| crystal | symmetry | system | experimental value | method | result |
|---|---|---|---|---|---|
| Ca₄Ir₄Si₃Ge | R3 | - | - | DFT (r2SCAN) | electronic density of states near the Fermi level (within about 0.4 eV) 0.533 states/eV per atom |
| Mn₂V₂O₇ | C2/c | - | Mn2V2O7 (beta, monoclinic thortveitite-like, C2/m): band gap 1.75 eV (powder, UV-vis diffuse reflectance) | HSE12s | calculated energy gap 2.42 eV |
| Ti₃Se₄ | C2/m | uniaxial [001] strain of +1.5%, laterally clamped | - | DFT (PBEsol) | electronic density of states near the Fermi level (within about 0.2 eV) 0.843 states/eV per atom; spin polarisation of the electronic states near the Fermi level 5.86 %; maximum local spin moment 0.105 μB; E(ε) − E(0) 1.442 meV atom⁻¹; uniaxial stress (tension positive) 1.875 GPa |
| K2NiF4-type Sr₂CrO₄ | - | magnetic moments in a 120° spiral | Sr2CrO4 (Pna21): volume 14.80 Å³/atom (diffraction) | DFT (PBEsol) | volume per atom 12.5 Å^3/atom |